First-principles data

When Lu3Si5N9O (Pbcm) is calculated with B3PW91, the calculated Eg^dir is 4.855 eV.
We ran HSE06 on ScInAlN3 (P3m1) (+1.2% uniaxial strain along [0001]) and found that its calculated Eg^dir is 1.934 eV.
When orthorhombic cadmium fluoride (CdF2) (#62) (+1% biaxial strain parallel to (010)) is calculated with HSE06, the calculated Eg^dir is 4.987 eV, the elastic strain energy is 0.858 meV per atom and the avg. in-plane stress (+ = tension) is 1.362 GPa. Experiment gives unstrained CdF2 (Fm-3m) a smallest direct gap of 8.4 eV.
We ran SCAN on tetragonal calcium hafnium lead oxide (CaHfPb2O6) (#99) and found that its calculated Eg^dir is 1.982 eV.
When Cu2GeSe3 (Cmc21) (-0.5% biaxial strain in the (010) plane) is calculated with N12-SX, the calculated Eg^dir is 0.914 eV. When unstrained Cu2GeSe3 (Imm2) is measured, the band gap is 0.8 eV.
When trigonal scandium gallium aluminum oxide (ScGaAl2O6) (#164) (-3% uniaxial deformation along [0001]) is calculated with PBE0, the calculated Eg^dir is 5.982 eV.
When tetragonal lead titanium oxide (Pb2TiO4) (#139) (at the lattice parameters of Ca2TiO4) is calculated with r²SCAN, the calculated Eg^dir is 1.359 eV.
When tetragonal barium lanthanum zinc sulfide (BaLa2ZnS5) (#140) is calculated with PBEsol, the calculated Eg^dir is 1.298 eV.
We ran HSE06+D3(BJ) on monoclinic Zr2HfS4Se2 (#8) (at the lattice parameters of Zr2TiS4Se2) and found that its calculated Eg^dir is 1.517 eV.
We ran DD-RSH-CAM on monoclinic ordered Sn0.5Ge0.5O (#7) (+1% equibiaxial strain in (010), other strain components zero) and found that its calculated Eg^dir is 3.002 eV and its median optical excitation energy is 5.989 eV.
When rhombohedral ordered Ca2AsBr0.5I0.5 (#166) is calculated with PBEsol, the calculated Eg^dir is 1.654 eV.
We ran r2SCAN+D3(BJ) on tetragonal vanadium niobium oxide (VNbO5) (#129) and found that its calculated Eg^dir is 1.668 eV.
We ran r²SCAN on trigonal ordered SnPbS0.5Se1.5 (#156) and found that its calculated Eg^dir is 1.125 eV.
We ran r2SCAN+rVV10 on monoclinic C2N4O4S3 (#15) and found that its calculated Eg^dir is 1.921 eV.
When orthorhombic SiSe2 (#72) (+1.5% uniaxial deformation along [100]) is calculated with SCAN0, the calculated Eg^dir is 3.997 eV.
When CSe2 (P42/mnm) is calculated with evGW0@r2SCAN, the calculated Eg^dir is 4.456 eV.
We ran HSE06 on rhombohedral mercury molybdenum fluoride (HgMoF6) (#166) and found that its calculated Eg^dir is 0.770 eV.
We ran HSE12 on Sr2ZnPBi (Cmc21) (at 8 GPa) and found that its calculated Eg^dir is 0.534 eV.
When monoclinic barium tin telluride (Ba2SnTe3) (#15) (+1.5% biaxial strain parallel to (001)) is calculated with GLLB-SC, the calculated Eg^dir is 3.019 eV.
When monoclinic tantalum oxide (Ta2O5) (#12) (external pressure of 6 GPa) is calculated with HSE06, the calculated Eg^dir is 3.567 eV and the median optical excitation energy is 9.322 eV. Measurements on Ta2O5 (Amm2) at ambient pressure find a band gap of 4.0 eV (powder, diffuse reflectance).
When trigonal Hf2SnS5Se (#156) is calculated with HSE06+D3, the calculated Eg^dir is 2.229 eV and the hole effective mass mh* harmonically averaged over directions is 0.321 m₀.
We ran HSE06 on Pt2Ge2TeSe (P21) (+2% uniaxial strain along [010], other dimensions held) and found that its calculated Eg^dir is 1.006 eV, its elastic strain energy is 6.059 meV per atom and its uniaxial stress (+ tensile, − compressive) is 4.908 GPa.
We ran DD-PBE0 on beta-GaS (#194) (external pressure of 4 GPa) and found that its calculated Eg^dir is 2.638 eV. Experimentally, GaS (P63/mmc) at ambient pressure has a smallest direct gap of 3.05 eV.
We ran HSE06 on tetragonal barium copper oxide (BaCu2O2) (#141) (+3% biaxial strain parallel to (110)) and found that its calculated Eg^dir is 2.885 eV, its elastic strain energy is 9.020 meV per atom and its avg. in-plane stress (+ = tension) is 2.873 GPa.